PET-OMAD-S+D3(BJ) (machine-learned potential) gives CdZnTe2 (space group P3m1) (remark: without LO-TO splitting) a highest optical phonon frequency at Γ of 190 cm^-1.

PET-OMat-S (machine-learned potential) gives AgZn2GaO4 (space group P2/m) (under an applied pressure of 2 GPa) an atomic volume of 11.6 A^3/atom.

r²SCAN+D3(BJ)-ATM predicts that Ga2Al2PAs3 (space group P-4m2) (+1% (001) biaxial strain) has an average high-frequency dielectric constant of 9.445 and a static refractive index n(0) averaged over directions of 3.073.

DFT-PBE gives Sc3NbN4 (space group Pm-3m) (remark: without LO-TO splitting) a highest optical phonon frequency at Γ of 523 cm^-1.

SevenNet-0 (machine-learned potential) predicts that Pb2SeTe (space group P3m1) has an atomic volume of 41.2 A^3/atom.

DFT-r2SCAN predicts that Al5Sb4As (space group I-4) has a bulk elastic modulus of 59 GPa.

MACE-MPA-0 (machine-learned potential) predicts that CoPtSi4 (space group I41/amd) has an atomic volume of 14.6 A^3/atom.

DFT-PBE gives ditantalum nitride (space group P-3m1) a density of states within about 0.2 eV of the Fermi energy of 0.374 states/eV per atom and a ⟨vF⟩ of 6.565 10⁵ m/s.

DFT-r2SCAN gives wurtzite gallium(III) arsenide (under an applied pressure of 2 GPa) a lattice parameter along the a axis of 3.959 Å, a c-axis lattice parameter of 6.531 Å, a mass per unit volume of 5.420 g/cm^3, an average nearest-neighbor distance ⟨dNN⟩ of 2.430 Å and a mean distance between the arsenic site and the 4 closest atoms of 2.433 Å. In the lab, GaAs (P63mc) at ambient pressure shows a = 3.989, c = 6.564 Å (powder). In the lab, GaAs (cubic, F-43m) at ambient pressure shows a density of 5.32 g/cm³ (298 K).

DFT-r2SCAN predicts that TaVCo6 (space group P-6m2) (under an applied pressure of 4 GPa) has a relative volume variation of -1.426 %.

rigid-ion Morse (force field) predicts that MgNiCr4O8 (space group F-43m) (+3.6% biaxial strain in the (111) plane) has an atomic volume of 11.0 A^3/atom.

DFT-PBE predicts that wurtzite AlN (space group P63mc) (-4.5% biaxial strain in the (11-20) plane) has a lattice parameter along the a axis of 3.053 Å, a c-axis lattice parameter of 4.791 Å, a mass per unit volume of 3.388 g/cm^3, an average nearest-neighbor distance ⟨dNN⟩ of 1.863 Å, a minimum first-shell distance around Al of 1.863 Å and a maximum first-shell bond length around aluminum of 1.880 Å. Experimentally, unstrained AlN (P63mc) has a = 3.112, c = 4.98 Å. Experimentally, unstrained AlN (hexagonal, P63mc) has a density of 3.255 g/cm³ (298 K).

MACE-MPA-0 (machine-learned potential) gives SnGe (space group P63mc) an atomic volume of 28.6 A^3/atom.

r²SCAN+rVV10 predicts that Sr3P4 (space group Fdd2) has an electron effective mass of 0.75 m0.

GLLB-SC predicts that CaZn2P2 (space group P-3m1) (+0.75% (11-20) biaxial strain) has an electron effective mass of 0.32 m0.

DFT-PBE predicts that Zr3Si3N8 (space group R-3m) has an atomic volume of 11.2 A^3/atom.

GW (G0W0@PBE) predicts that CaYGaO4 (space group I4mm) has a calculated Eg^dir of 5.758 eV.

vdW-DF2 predicts that Fe2PtPd3Ni2 (space group Amm2) (constrained to the Fe2CoPd3Ni2 lattice) has a total magnetic moment per atom of 1.13 μB/atom.

vdW-DF-C09 predicts that MgLaLuO4 (space group I4mm) (remark: doubtful) has a reciprocal of the direction-averaged inverse hole effective mass of 2.622 m0.

optB88-vdW gives Heusler TiCo2Sn (space group Fm-3m) a total magnetic moment per atom of 0.50 μB/atom. In the lab, it shows a saturation moment per atom of 0.49 μB.

DFT-r2SCAN gives HfNbC2 (space group P4/mmm) (+1.6% (100) biaxial strain) an atomic volume of 12.1 A^3/atom.

DFT-PBEsol predicts that PdNi3 (space group Fm-3m) (under an applied pressure of 3 GPa) has a lattice parameter along the a axis of 5.690 Å, a mass per unit volume of 10.18 g/cm^3, an average nearest-neighbor distance ⟨dNN⟩ of 2.464 Å, a minimum first-shell distance around Ni of 2.464 Å, a maximum first-shell bond length around nickel of 2.464 Å and a relative volume variation of -1.427 %.

DFT-r2SCAN predicts that ZrHf4N5 (space group I4/mmm) has a calculated band gap Eg of 0.00 eV.

SevenNet-l3i5 (machine-learned potential) predicts that IrNiSi (space group F-43m) has a formation energy of 0.00 eV/atom.

DFT-PBE gives Sc4InN5 (space group Immm) (+1.6% biaxial strain in the (010) plane) a lattice parameter along the a axis of 3.282 Å, a lattice parameter b of 4.511 Å, a c-axis lattice parameter of 16.34 Å, a mass per unit volume of 5.006 g/cm^3, an average nearest-neighbor distance ⟨dNN⟩ of 2.252 Å and a minimum first-shell distance around In of 2.256 Å.

DFT-PBE gives Cr4Ga4Al13 (space group F-43m) a largest local magnetic moment (spin contribution) of 0.250 μB.

DFT (LDA) predicts that GaB3N2Sb2 (space group Pmm2) (constrained to the GaB3N2As2 lattice) has a calculated band gap Eg of 0.00 eV.

DFT (LDA) gives WMoO6 (space group P21/m) (under an applied pressure of 8 GPa) an atomic volume of 13.1 A^3/atom.

PET-MAD-S 1.6 (machine-learned potential) gives Cs2TiWI6 (space group P-3m1) (remark: without LO-TO splitting) a highest optical phonon frequency at Γ of 188 cm^-1.

DFT-PBEsol gives rock-salt scandium mononitride a Poisson's ratio (Voigt–Reuss–Hill average) of 0.190, a longitudinal wave velocity of the polycrystalline aggregate of 9.970 km/s, an isotropic aggregate VS of 6.166 km/s and a Debye characteristic temperature from elastic data of 906.6 K. Experiment gives ScN (Fm-3m) a Debye temperature of 721 K.

PET-OMat-S (machine-learned potential) predicts that Cd2SSe (space group P3m1) has an atomic volume of 28.0 A^3/atom.

RPBE predicts that an atomically thin sheet of GST124 (+2% uniaxial strain along the shortest lattice vector, other dimensions fixed) has a calculated band gap Eg of 0.76 eV.